Simulation summary

DFT-PBE predicts that HgNiMn2O6 (space group R-3) has a formation energy per atom of -1.20 eV atom⁻¹. DFT-HSE06 predicts that manganese bismuth telluride (Bi2MnTe4) (space group R-3m) has a calculated energy gap of 1.14 eV. Experiment gives it a band gap of 0.17 eV (single crystal, 30 K, infrared interband onset). DFT-HSE06 predicts that demicheleite-(Br) (bismuth sulfide bromide) has a calculated E_g^dir of 2.83 eV. In experiments on BiSBr (Pnma), the smallest direct gap is 1.97 eV (nanostructure, diffuse reflectance). DFT-r2SCAN gives Pd2YGe (space group Pnma) a net magnetization of 0.00 μB/atom. r2SCAN+rVV10 predicts that MgGa2S4 (space group P-3m1) has a cell volume per atom of 20.6 Å³ per atom. Measurements on MgGa2S4 (C2/c) find a volume of 20.81 Å³/atom (diffraction). r2SCAN+U predicts that K3Sc2V2F13 (space group I4/mmm) has a cell volume per atom of 13.5 Å³ per atom. DFT-r2SCAN predicts that LiKF2 (space group P4/mmm) has a formation energy per atom of -2.93 eV atom⁻¹. r2SCAN+rVV10 predicts that PbSiSe3 (space group P21/c) has a mass fraction released as Se in the first step of 16.7 %. r2SCAN+U gives RuNi2Na3O6 (space group C2/m) a formation energy per atom of -1.55 eV atom⁻¹. r2SCAN+U predicts that MoTl2F6 (space group I4/mmm) has a cell volume per atom of 18.0 Å³ per atom. DFT-PBE predicts that Fe2Hf5O12 (space group P-1) has a formation energy per atom of -2.84 eV atom⁻¹. DFT-HSE06 gives AlCeSrO4 (space group I4mm) a calculated E_g^dir of 2.89 eV. DFT-r2SCAN predicts that Eu3SiO (space group Pm-3m) has a cell volume per atom of 23.4 Å³ per atom. r2SCAN+rVV10 gives KNaIrO4 (space group C2/c) a cell volume per atom of 14.6 Å³ per atom. DFT-HSE06 gives zinc metavanadate (ZnV2O6) (space group C2) a calculated energy gap of 4.65 eV. When ZnV2O6 (C2/m) is measured, the band gap is 2.09 eV (powder, diffuse reflectance). DD-r2SCANH with spin-orbit coupling predicts that Ti2SrO5 (space group Pmmn) has a calculated energy gap of 6.05 eV. DFT-HSE06 predicts that cubic perovskite cesium magnesium fluoride has a calculated energy gap of 9.20 eV. DFT-PBE gives BeC4O (space group P3m1) a formation energy per atom of -0.38 eV atom⁻¹. DFT-PBE gives Pt3Mn4Sb4 (space group P-43m) a cell volume per atom of 20.6 Å³ per atom. DFT-r2SCAN predicts that SnAuLa (space group Pnma) has a bulk modulus B_0 of 61 GPa. r2SCAN+U gives Mn4Mg3O8 (space group R-3m) a calculated density of 4.41 g cm⁻³ and an energy above the lowest-energy combination of other phases of 45 meV per atom. DFT-PBE predicts that Pt3GdSi (space group P4mm) has a bulk modulus B_0 of 153 GPa. DFT-PBE predicts that α-Eu2GeS4 has a calculated density of 4.80 g cm⁻³, an energy above the lowest-energy combination of other phases of 28 meV per atom and a cohesive energy E_c of 4.22 eV atom⁻¹. Experiment gives it a density of 4.889 g/cm³ (α, monoclinic, 298 K, calculated from X-ray cell). DFT-HSE06 predicts that Na3TaTe4 (space group P-43m) has a calculated E_g^dir of 2.86 eV. DFT-r2SCAN predicts that In2BePd6 (space group P-62m) has a modulus of rigidity (G) of 35 GPa and a modulus of elasticity of 98 GPa. DFT-r2SCAN gives sodium antimonate (NaSbO3) (space group C2/m) a cell volume per atom of 14.3 Å³ per atom. When NaSbO3 (R-3) is measured, the volume is 12.92 Å³/atom (diffraction). DFT-r2SCAN predicts that Cu2GdI5 (space group C2) has a net magnetization of 0.88 μB/atom. r2SCAN+rVV10, at 300 K with vibrations gives barium disulfide (BaS2) (space group C2/c) a mean atomic volume at T = 300 K (r²SCAN, lattice vibrations included) of 29.59 Å³ per atom. In experiments on it, the volume is 29.04 Å³/atom (diffraction). DFT-r2SCAN predicts that ZnLuPSe (space group P3m1) has a cell volume per atom of 21.8 Å³ per atom. the learned potential PET-MAD, at its own relaxed structure and not DFT's gives OsHf2Cl2 (space group P-3m1) a volume of the structure optimised with an ML potential alone of 22.35 Å³ per atom, a ΔE_f (MLIP-only relaxation) of -1.170 eV atom⁻¹ and an E_hull (ML potential only, no DFT relaxation) of 233 meV per atom. an optimally tuned hybrid (PBE-based, with a spin-orbit correction) gives Ba2GaSbO6 (space group Fm-3m) a calculated difference between the minimum direct gap and the fundamental gap with the optimally tuned hybrid functional of 0.00 eV. DFT-r2SCAN predicts that Ga2Hg5Ge2Se11 (space group P1) has a calculated density of 6.40 g cm⁻³, an energy above the lowest-energy combination of other phases of 41 meV per atom and a cohesive energy E_c of 2.53 eV atom⁻¹.